Simulation summary

DFT-PBEsol run on PbCdSn2Se4 [Pmmm, #47], strained +1.12% in shear between [100] and [010] finished: calculated band gap = 0.00 eV
r2SCANh run on ZnScInSSe3 [P1, #1] finished: calculated band gap = 2.93 eV
HISS run on Pb2ClF5 [I4mm, #107] finished: calculated band gap = 3.83 eV
DFT-PBEsol run on Ca5NbO6 [C2/m, #12], uniaxially strained by +1.2% along [100] finished: calculated band gap = 0.00 eV
DFT-HSE06 run on NaBa4B3N6 [Im-3m, #229] finished: calculated band gap = 3.13 eV
optB88-vdW run on MnAlSn [Pnma], +0.8% biaxial strain in the (001) plane finished: calculated band gap = 0.44 eV
r2SCAN+D4 run on NaH3N3C3O3Cl [R3m] finished: calculated band gap = 5.42 eV
HSE06+D3 run on InGaS3 [Cmc2_1, #36], +1.5% biaxial strain in (010), no Poisson relaxation finished: calculated band gap = 2.68 eV; vs lab value: unstrained InGaS3 (P61): band gap 2.73 eV (imaging spectroscopic ellipsometry)